Simulation summary

We ran LDA on scandium indium nitride (ScInN2) (P4/mmm, No. 123) and found that its cell volume per atom is 11.7 Å³ per atom. We ran GGA-PBEsol on zirconium nitride fluoride (F-43m, No. 216) and found that its cell volume per atom is 11.4 Å³ per atom. We ran r²SCAN on barium vanadium oxide (Ba3VO5) (I4/mcm, No. 140) and found that its cell volume per atom is 17.4 Å³ per atom. When titanium niobium silicide (TiNbSi2) (Pmmm, No. 47) is calculated with r²SCAN, the cell volume per atom is 15.1 Å³ per atom. We ran EAM (force field) on TiMo7 (C2/m) (-1% uniaxial strain along [001]) and found that its cell volume per atom is 15.8 Å³ per atom. When cattierite (cobalt disulfide) is calculated with AM05 (remark: doubtful), the cell volume per atom is 13.1 Å³ per atom. In the lab, it shows a volume of 14.16 Å³/atom (295 K, diffraction). When Bi3SbSe6 (R3m, No. 160) is calculated with SevenNet-0+D3(BJ) (machine-learned potential), the cell volume per atom is 27.8 Å³ per atom. When B1 tantalum carbide ((001) biaxial strain, ε = -2.4%) is calculated with PET-OMAD-S (machine-learned potential), the cell volume per atom is 10.5 Å³ per atom. In experiments on unstrained TaC (Fm-3m), the volume is 11.04 Å³/atom (diffraction).